DFT results

- NbAlC (P4/nmm): r2SCAN energy of formation -0.3 eV per atom
- AlB2-type ScB2 (P6/mmm), at 3 GPa: PBEsol (remark: without LO-TO splitting) top optical phonon 778 cm⁻¹
- monoclinic ordered CdSe<sub>0.5</sub>S<sub>0.5</sub> (Cm): PBEsol volume 26 Å³ per atom
- cubic Laves phase Ni<sub>2</sub>Hf: TPSS computed band gap 0.0 eV
- CuAu-ordered Ga<sub>0.5</sub>Al<sub>0.5</sub>N, (001) plane strained biaxially by -0.5%: PBEsol on HSE06 bands+SOC (remark: doubtful) electron mobility at 300 K (mean over directions) 1029 cm²/(V s), electron mobility at 300 K (in the strained plane, on average) 1090 cm²/(V s) [measured: Ga0.5Al0.5N (alloy, P63mc): electron mobility 74 cm²/(V s) (film, 4.4e+18 carriers per cm³, n-type, Si-In co-doped)]
- tetragonal dinickel boride (I4/mcm): r2SCAN density of states within about 0.2 eV of the Fermi level 0.575 states/eV per atom
- cubic cadmium(II) selenide (F-43m): r2SCAN lattice constant a 6.138 Å, density 5.496 g/cm³, mean distance to the nearest neighbour 2.658 Å, shortest distance from Cd to another atom 2.658 Å [measured: a = 6.052 Å (cubic), density 5.674 g/cm³ (sphalerite)]
- SrAl2Ge2 (P-3m1): r2SCAN density of states within about 0.2 eV of the Fermi level 0.060 states/eV per atom
- cubic ZnIr<sub>2</sub>Zr (Fm-3m): PET-OMAD-S (machine-learned potential) (remark: without LO-TO splitting) top optical phonon 216 cm⁻¹
- cubic metallic silver (Fm-3m), (001) plane strained biaxially by -0.75%: PBE resistivity times mean free path, ρλ (in the basal plane) 8.648 10⁻¹⁶ Ω m², resistivity times mean free path, ρλ (along c) 8.579 10⁻¹⁶ Ω m², energy relative to the unstrained cell 0.376 meV/atom, mean in-plane stress, positive in tension -0.523 GPa
- AuIn2 (Fm-3m), at 4 GPa: LAK density of states within about 0.2 eV of the Fermi level 0.269 states/eV per atom, mean Fermi velocity 13.54 10⁵ m/s
- L12 Pd<sub>3</sub>Ti: rev-vdW-DF2 (remark: without LO-TO splitting) top optical phonon 218 cm⁻¹
- β-strontium carbodiimide (R-3m): HSE06@PBE computed smallest direct gap 5.406 eV
- NaCl-type yttrium monoselenide: PET-OMat-S (machine-learned potential) shear modulus (Hill average) 17.05 GPa, Young's modulus (Hill average) 47.52 GPa, elastic constant C11 179.3 GPa, elastic constant C12 22.34 GPa, elastic constant C44 1.20 GPa, Poisson's ratio (Hill average) 0.394
- rhombohedral tin triphosphide (R-3m): RPBE volume 23 Å³ per atom [measured: volume 20.65 Å³/atom (diffraction)]
- trigonal ordered In<sub>0.5</sub>Al<sub>0.5</sub>P (P3m1): r2SCAN+rVV10 (remark: doubtful: it includes the strain energy of another functional's geometry) energy of formation -0.5 eV per atom